compound & symmetry & case & method & remark & result & measured \\
\hline
Ba2LaTaO6 & R-3 & +3% biaxial strain in the (0001) plane & DFT-PBE & doubtful & directional harmonic mean hole mass ⟨1/m$_{h}$*⟩⁻¹ 2.654 m_e & - \\
WTeO$_{6}$ & P4/mmm & - & PET-OMat-S (machine-learned potential) & - & average volume per atom 14 Å3/atom & - \\
V$_{3}$MnLi$_{2}$O$_{8}$ & R3m & in the Li$_{2}$MnNb$_{3}$O$_{8}$ lattice & DFT-PBE & - & magnetic moment 0.6 μ_B/atom & - \\
PdAg$_{2}$Br$_{4}$ & P4/mmm & - & HSE06@PBE & - & calculated energy gap 1.5 eV & - \\
norsethite MgBaC$_{2}$O$_{6}$ & R-3c & P = 12 GPa & DFT-PBE & - & directional harmonic mean hole mass ⟨1/m$_{h}$*⟩⁻¹ 1.963 m_e & - \\
Ta$_{3}$LuO$_{9}$ & P2$_{1}$/m & under biaxial strain of -0.75% in the (100) plane & DFT (r2SCAN) & - & largest Lu–ligand distance in the first coordination shell 2.489 Å; perpendicular strain ε$_{⊥}$ along the (100) normal 0.513 % & - \\
TiCo & Pm-3m & - & DFT-PBE & - & magnetic moment 0.4 μ_B/atom & - \\
cubic PbCsBr$_{3}$ & Pm-3m & - & DFT (r2SCAN) & - & calculated min. direct gap 2.048 eV & - \\
In$_{3}$As$_{2}$Sb & Cm & - & SevenNet-0 (machine-learned potential) & - & E$_{form}$ -0.2 eV per atom & - \\
high-temperature hexagonal CuCsCl$_{3}$ & - & - & DFT-PBE & - & E$_{form}$ -1.1 eV per atom & - \\
CdHg2Se3 & Cm & - & Stillinger-Weber (force field) & - & average volume per atom 28 Å3/atom & - \\
ReNb$_{2}$TaS$_{8}$ & P2/m & - & r²SCAN+D3(BJ) & - & mean Nb-site bond distance (CN = 6) 2.463 Å & - \\
TaNbP2 & P3m1 & - & DFT-PBE & doubtful & D(E) averaged from about 0.2 eV below to about 0.2 eV above E$_{F}$ 0.412 states/eV per atom & - \\
HfSnS$_{3}$ & Pnma & - & DFT-PBEsol & - & average volume per atom 23 Å3/atom & volume = 23.42 Å³/atom (diffraction) \\
VHf$_{4}$C$_{5}$ & R-3m & - & PET-OMAD-S (machine-learned potential) & - & elastic stiffness coefficient c$_{44}$ 195.0 GPa & - \\
NbC & P63mc & - & DFT-PBEsol & - & D(E) averaged from about 0.4 eV below to about 0.4 eV above E$_{F}$ 0.499 states/eV per atom & - \\
CaIn2 & P63/mmc & +1.5% biaxial strain in the (10-10) plane & DFT (r2SCAN) & - & D(E) averaged from about 0.2 eV below to about 0.2 eV above E$_{F}$ 0.125 states/eV per atom & - \\
ordered Si$_{0.5}$Ge$_{0.5}$ & I-4m2 & - & DFT-PBE & - & D(E) averaged from about 0.2 eV below to about 0.2 eV above E$_{F}$ 0.374 states/eV per atom; average electron speed at the Fermi level 12.93 10⁵ m/s & - \\
NbBi & I41md & +0.8% biaxial strain in the (001) plane & DFT-PBE & - & perpendicular strain ε$_{⊥}$ along the (001) normal -0.858 % & - \\
Cu$_{3}$Pt & R-3m & in the CoCu$_{3}$ lattice & DFT (LDA) & - & D(E) averaged from about 0.2 eV below to about 0.2 eV above E$_{F}$ 0.297 states/eV per atom; average electron speed at the Fermi level 9.430 10⁵ m/s & - \\
Al$_{2}$PCl$_{2}$Br & P2/m & shear strain of +1.5% between the [001] and [010] directions & DFT (LDA) & - & E(ε) − E(0) 0.209 meV atom⁻¹; shear stress σ$_{s}$ 0.184 GPa & - \\
ordered AlP$_{0.5}$As$_{0.5}$ & Cm & - & PET-OMat-S+D3(BJ) (machine-learned potential) & - & elastic-constant Debye temperature T$_{D}$ 442.3 K & - \\
ZrSi$_{5}$N$_{8}$ & R-3m & - & DFT-PBEsol & - & lowest optical-branch frequency at the BZ center (negative for an imaginary mode) 95.77 cm-1; orientationally averaged electronic relative permittivity ε$_{r}$,∞ 6.540; static refractive index n(0) averaged over directions 2.557 & - \\
ordered Hf$_{0.5}$Ti$_{0.5}$SiO$_{4}$ & Pm & under biaxial strain of -3% in the (001) plane & DFT-PBE & - & E(ε) − E(0) 20.98 meV atom⁻¹; average in-plane stress (σ$_{xx}$ + σ$_{yy}$)/2 (tensile > 0) -11.35 GPa & - \\